| compound | space group | system | theory | remark | atomic volume [Å^3/atom] | lab value |
|---|---|---|---|---|---|---|
| tetragonal MoTi2ZrN4 | P4/mmm | - | GGA-PBEsol | - | 10.2 | - |
| tetragonal Al2ScLaO6 | P4/mmm | P = 5 GPa | PET-OMat-S (machine-learned potential) | - | 10.1 | - |
| SiGe | Cm | - | r²SCAN | - | 21.4 | - |
| B3 AlP | - | biaxially strained by +0.5% in the (110) plane | GFN1-xTB (tight binding) | - | 21.6 | - |
| orthorhombic TiSrO3 | Imma | [100] axis strained uniaxially by -1.5% | rigid-ion Morse (force field) | doubtful | 12.0 | unstrained TiSrO3 (Pm-3m): volume 11.85 Å³/atom (diffraction) |
| fcc Ni | - | [110] axis strained uniaxially by -0.75% | RPBE | - | 11.2 | unstrained Ni (Fm-3m): volume 10.94 Å³/atom (293 K, diffraction) |
| Si5C3Ge2 | Imm2 | +2% uniaxial strain along [001] | PET-MAD-S 1.6 (machine-learned potential) | - | 13.7 | - |
| trigonal Nb2HfN3 | P-3m1 | P = 5 GPa | PET-OMAD-S (machine-learned potential) | - | 10.6 | - |
| hexagonal CuCaP | P63/mmc | [0001] axis strained uniaxially by -3% | GGA-PBEsol | - | 17.5 | - |
| trigonal Sn2Ge5C | P3m1 | - | GGA-PBE | - | 24.0 | - |
| trigonal Zr3HfN4 | P-3m1 | P-3m1 ordered phase, 25% dissimilar pairs | GGA-PBE | - | 12.0 | - |
| rhombohedral GaAl4N5 | R3m | - | PET-MAD-S 1.6 (machine-learned potential) | - | 10.6 | - |
| rhombohedral Al2Ga2BP5 | R3m | - | GFN1-xTB (tight binding) | - | 20.0 | - |
| orthorhombic CrTiTa2O8 | Imm2 | - | PET-OMat-S (machine-learned potential) | - | 11.4 | - |
| tetragonal HfAl2PbO6 | P4/mmm | - | r²SCAN | - | 10.1 | - |
| monoclinic ZrGe4SiN8 | C2/m | - | GGA-PBE | - | 10.7 | - |